First-principles data

* ZrSnS<sub>3</sub>Se (P3m1, no. 156): rVV10 C33 38.33 GPa, C44 7.68 GPa
* rhombohedral tungsten(IV) sulfide: DFT-LDA C33 65.57 GPa, C44 28.42 GPa, ν<sub>H</sub> 0.200
* ordered HgS<sub>0.5</sub>Te<sub>0.5</sub> (R3m, no. 160): DFT (PBEsol) C33 80.61 GPa, C44 11.21 GPa, ν<sub>H</sub> 0.374, longitudinal wave speed c<sub>L</sub> in a polycrystal 2.906 km s⁻¹, polycrystalline transverse sound velocity 1.305 km s⁻¹, elastic Debye temperature θ<sub>D</sub> 141.1 K
* RbMgBi (P4/nmm, no. 129): r2SCAN meta-GGA C33 28.59 GPa, C44 8.50 GPa, ν<sub>H</sub> 0.240, longitudinal wave speed c<sub>L</sub> in a polycrystal 2.748 km s⁻¹, polycrystalline transverse sound velocity 1.607 km s⁻¹, elastic Debye temperature θ<sub>D</sub> 160.7 K
* wurtzite gallium mononitride: DFT (PBEsol) C33 383.3 GPa, C44 92.19 GPa, ν<sub>H</sub> 0.259, Vickers hardness predicted by an empirical model 16.34 GPa, longitudinal wave speed c<sub>L</sub> in a polycrystal 7.374 km s⁻¹, polycrystalline transverse sound velocity 4.205 km s⁻¹ [observed: C33 398 GPa (single crystal, 300 K), C44 105 GPa (wurtzite), Poisson's ratio 0.23 (wurtzite), nanoindentation hardness 15.5 GPa (wurtzite, 300 K), longitudinal speed of sound 7.799 km/s (single crystal, average of measured single-crystal elastic constants), transverse speed of sound 4.444 km/s (single crystal, average of measured single-crystal elastic constants)]
* LuInGa<sub>2</sub>O<sub>6</sub> (P-3m1, no. 164): DFT (PBEsol) C33 267.3 GPa, C44 100.2 GPa, ν<sub>H</sub> 0.315, longitudinal wave speed c<sub>L</sub> in a polycrystal 6.240 km s⁻¹, polycrystalline transverse sound velocity 3.244 km s⁻¹, elastic Debye temperature θ<sub>D</sub> 476.8 K
* 2H-WTe2 (P63/mmc): rev-vdW-DF2 C33 46.75 GPa, C44 21.10 GPa, ν<sub>H</sub> 0.177
* wurtzite aluminum monophosphide: WC C33 172.6 GPa, C44 35.97 GPa
* trigonal tellurium: r2SCAN meta-GGA C33 61.14 GPa, C44 24.13 GPa, ν<sub>H</sub> 0.217, longitudinal wave speed c<sub>L</sub> in a polycrystal 2.309 km s⁻¹, polycrystalline transverse sound velocity 1.389 km s⁻¹, elastic Debye temperature θ<sub>D</sub> 138.5 K [observed: C33 70.8 GPa (trigonal, single crystal, 298 K), C44 32.7 GPa (trigonal, single crystal, 298 K), Poisson's ratio 0.33 (hexagonal), longitudinal speed of sound 2610 m/s (hexagonal, 293 K), transverse speed of sound 1.41 km/s (polycrystal, 98% dense, ultrasonic pulse-echo), Debye temperature 153 K (low-temperature value)]
* ordered In$_{0.25}$Ga$_{0.25}$Al$_{0.5}$Sb (P$\bar{4}$m2): DFT (PBE) C33 69.12 GPa, C44 32.63 GPa, ν<sub>H</sub> 0.257, Vickers hardness predicted by an empirical model 3.941 GPa, longitudinal wave speed c<sub>L</sub> in a polycrystal 4.095 km s⁻¹, polycrystalline transverse sound velocity 2.341 km s⁻¹
* TaSiC<sub>2</sub> (P3m1, no. 156): DFT (PBEsol) C33 410.5 GPa, C44 47.03 GPa, ν<sub>H</sub> 0.321, longitudinal wave speed c<sub>L</sub> in a polycrystal 6.420 km s⁻¹, polycrystalline transverse sound velocity 3.298 km s⁻¹, elastic Debye temperature θ<sub>D</sub> 479.1 K
* ordered Sc<sub>0.5</sub>In<sub>0.5</sub>N (R-3m, no. 166): DFT (PBEsol) C33 375.4 GPa, C44 103.7 GPa